Simulation summary

* monoclinic ReWTe4 in P2_1/m, No. 11, external pressure of 6 GPa: vdW-DF-cx volume 23.1 A^3/atom
* tetragonal SiSn in I-4m2, No. 119: GFN1-xTB (tight binding) volume 18.9 A^3/atom
* monoclinic GePb3C3Sn in Pm, No. 6, +1% (100) biaxial strain: MACE-MPA-0 (machine-learned potential) volume 21.4 A^3/atom
* triclinic Ag2PbP2O7 (silver lead diphosphate) in P-1, No. 2, -3% axial strain in the [100] direction: DFT-PBEsol volume 13.5 A^3/atom; vs measured: unstrained Ag2PbP2O7 (P-1): volume 14.17 Å³/atom (diffraction)
* GaSb (gallium(III) antimonide): DFT-PBE volume 30.0 A^3/atom
* cubic CdAg in Pm-3m, No. 221: DFT-r2SCAN volume 18.7 A^3/atom; vs measured: volume 18.46 Å³/atom (diffraction)
* SrAl2TiO6 in R32: MACE-MPA-0 (machine-learned potential) volume 10.4 A^3/atom
* InScZnO4 in R3m: DFT (LDA) volume 12.2 A^3/atom
* orthorhombic Al2Ga2SbAs3 in Amm2, No. 38, -0.75% axial strain in the [010] direction: BLYP+D3(BJ) volume 24.4 A^3/atom
* monoclinic Cd5HgTe6 in Cm, No. 8: DFT-PBEsol volume 34.3 A^3/atom
* trigonal MoWSe3Te in P3m1, No. 156, external pressure of 4.5 GPa: PET-OMat-S+D3(BJ) (machine-learned potential) volume 19.6 A^3/atom
* rhombohedral Al2LuYO6 in R3, No. 146: MACE-MPA-0 (machine-learned potential) volume 11.4 A^3/atom
* monoclinic Ge3Si3N8 in Pm, No. 6, -1.5% axial strain in the [100] direction: DFT-PBE volume 11.5 A^3/atom
* perovskite magnesium metagermanate: DFT-PBEsol volume 9.3 A^3/atom; vs measured: MgGeO3 (C2/c): volume 10.88 Å³/atom (293 K, diffraction)
* trigonal Zn4MnS5 in P3m1, No. 156, -0.8% (11-20) biaxial strain: MACE-MPA-0+D3(BJ) (machine-learned potential) volume 19.6 A^3/atom
* tetragonal Ti2NaCP in P4mm, No. 99: MACE-MPA-0 (machine-learned potential) volume 19.3 A^3/atom
* rhombohedral GeSi4 in R3m, No. 160, +0.75% (0001) biaxial strain: DFT-PBEsol volume 20.8 A^3/atom
* monoclinic Hf3Zr4N7 in C2/m, No. 12, +2% (001) biaxial strain: MACE-MPA-0 (machine-learned potential) volume 12.3 A^3/atom
* tetragonal MnBaSb2 in I4/mmm, No. 139, -1% (001) biaxial strain: DFT-PBE volume 30.2 A^3/atom; vs measured: unstrained MnBaSb2 (I4/mmm): volume 31.22 Å³/atom (diffraction)
* rhombohedral Sb3AsSe3 in R3m, No. 160, +1.2% axial strain in the [1-100] direction: r2SCAN+rVV10 volume 31.5 A^3/atom
* Sb in Pm-3m: PET-OMat-S (machine-learned potential) volume 29.6 A^3/atom; vs measured: volume 31.55 Å³/atom (diffraction)
* CdGe4S5 in I4/mmm: vdW-DF-C09 volume 19.8 A^3/atom
* rhombohedral CdPbSSe in R3m, No. 160, -2% axial strain in the [0001] direction: DFT-PBEsol volume 23.7 A^3/atom
* trigonal Mo2Nb2S3Se5 in P3m1, No. 156: GFN1-xTB (tight binding) volume 18.0 A^3/atom
* orthorhombic Ga4N3As in Pmm2, No. 25: GFN1-xTB (tight binding) volume 15.2 A^3/atom
* Cr3Si-type AlMo3, +2.4% (001) biaxial strain: DFT-PBEsol volume 15.4 A^3/atom
* zinc-blende titanium monocarbide in F-43m, No. 216: DFT-PBE volume 13.3 A^3/atom; vs measured: TiC (Fm-3m): volume 10.13 Å³/atom (diffraction)
* orthorhombic Sn2ScSrSi2 in Amm2, No. 38: DFT (LDA) volume 22.3 A^3/atom
* trigonal Hg6Cd2S5Se3 in P3m1, No. 156: PET-OMat-S (machine-learned potential) volume 28.2 A^3/atom
* rhombohedral SnP3 (tin triphosphide) in R-3m, No. 166, external pressure of 2 GPa: DFT-r2SCAN volume 20.4 A^3/atom; vs measured: SnP3 (R-3m) at ambient pressure: volume 20.65 Å³/atom (diffraction)
* trigonal TiTl2F6 in P-3m1, No. 164: DFT-r2SCAN volume 16.0 A^3/atom
* SmZnSi in P4/nmm, -4.5% uniaxial strain along [100]: SevenNet-0 (machine-learned potential) volume 20.1 A^3/atom